| crystal | symmetry | theory | volume [Å³ per atom] | measured |
|---|---|---|---|---|
| Mg3Cd4TeS6 | R3 | r²SCAN+rVV10 | 25.0 | - |
| NaCuNiF6 | P42/m | r²SCAN+U | 12.1 | - |
| CsNaS | P4/nmm | hybrid DFT (HSE06) | 30.5 | volume = 30.43 Å³/atom (diffraction) |
| Na4MnO2Te2 | P42/mmc | DFT (r2SCAN) | 27.0 | - |
| PbCd2O4 | Pbam | DFT (r2SCAN) | 13.4 | - |
| Sn3Br2Cl4 | Amm2 | optB86b-vdW | 27.6 | - |
| defect pyrochlore AgSbO3 | - | DFT-PBE | 14.2 | volume = 13.44 Å³/atom (298 K, diffraction) |
| LuMn2O5(OH) | Cm | DFT (r2SCAN) | 9.9 | - |
| La2CeTe2Br5 | I4/mmm | r²SCAN+U | 32.4 | - |
| MnTc2O4 | Fd-3m | r²SCAN+U | 11.7 | - |
| Ra2BaUO6 | Fm-3m | DFT (r2SCAN) | 19.6 | - |
| NaSrPtH3 | P63/mmc | hybrid DFT (HSE06) | 15.0 | - |
| LaGdAu2 | Fm-3m | DFT (r2SCAN) | 25.3 | - |
| Mg2BeN2 | Ibam | HSEsol | 8.9 | - |
| ThNi5H6 | P3m1 | DFT (r2SCAN) | 8.3 | - |
| SnSe | I41/amd | DFT (r2SCAN) | 27.4 | SnSe (Fm-3m): volume = 27.27 Å³/atom (diffraction) |
| Hf5CuSb3 | P63/mcm | DFT (r2SCAN) | 20.1 | - |
| NiGa2S4 | P-3m1 | r²SCAN+rVV10 | 19.4 | - |
| K3NaPt2As4 | Pmmn | r²SCAN+rVV10 | 25.6 | - |
| RbRu3O6 | P-1 | r²SCAN+rVV10 | 14.9 | - |
| Li2LuScO4 | P2/c | DFT (r2SCAN) | 10.8 | - |
| RbCaAs | P4/nmm | r²SCAN+rVV10 | 34.4 | - |
| Be2PH | R-3m | DFT (r2SCAN) | 12.1 | - |
| LiAcS2 | R-3m | r²SCAN+rVV10 | 24.7 | - |
| Li2CO3 | C2 | DFT (r2SCAN) | 11.0 | Li2CO3 (C2/c): volume = 9.73 Å³/atom (diffraction) |
| Rb2ThBr6 | P21/c | r²SCAN+rVV10 | 37.2 | - |
| RbPbF3 | R3c | hybrid DFT (HSE06) | 21.4 | - |
| TlCu(SO4)2 | P-3 | DFT (r2SCAN) | 13.6 | - |
| RbLiSiF6 | F-43m | DFT (r2SCAN) | 13.3 | - |
| MgMnSe2 | P-4m2 | DFT (r2SCAN) | 25.6 | - |
| B4P2O11 | Cm | DFT (r2SCAN) | 15.0 | - |
| AlMoO2(OH)2 | Fdd2 | DFT (r2SCAN) | 8.2 | - |